## Hf4TiN5 [I4/mmm, #139]
PBEsol results
volume: 11.0 Å³/atom

## InAuAlAs3 [Cm, #8]
PBE+D3(BJ) results
volume: 25.2 Å³/atom

## NbPtP2F2 [P3m1, #156], at 1.5 GPa
rev-vdW-DF2 results
volume: 16.3 Å³/atom

## Y3Si6N11 [P4bm, #100], at 12 GPa
MACE-MPA-0+D3(BJ) (machine-learned potential) results
volume: 10.9 Å³/atom

## Ag3CuAl8 [C222, #21], +1.6% (001) biaxial strain
PBE results
volume: 17.4 Å³/atom

## Co2AlPb2 [P-3m1, #164], -1% (0001) biaxial strain
EAM (force field) results
volume: 21.7 Å³/atom

## NiSi2 [Fm-3m]
PBEsol results
volume: 13.1 Å³/atom
expt.: volume = 13.17 Å³/atom (diffraction)

## CrTiCN [R3m, #160]
PET-OMat-S (machine-learned potential) results
remark: not the ground state
volume: 9.4 Å³/atom

## stannite Cu2ZnGeTe4, +2.4% (001) biaxial strain
PBE+D3(BJ) results
volume: 27.9 Å³/atom

## ScInP2 [P4/mmm, #123]
r²SCAN results
volume: 20.0 Å³/atom

## NaSbF4 [R-3m]
PBE results
volume: 14.9 Å³/atom
expt.: NaSbF4 (P21/c): volume = 15.83 Å³/atom (diffraction)

## cubic PbHfO3 [Pm-3m]
PBE results
volume: 14.3 Å³/atom
expt.: PbHfO3 (Pbam): volume = 14.10 Å³/atom (100 K, diffraction)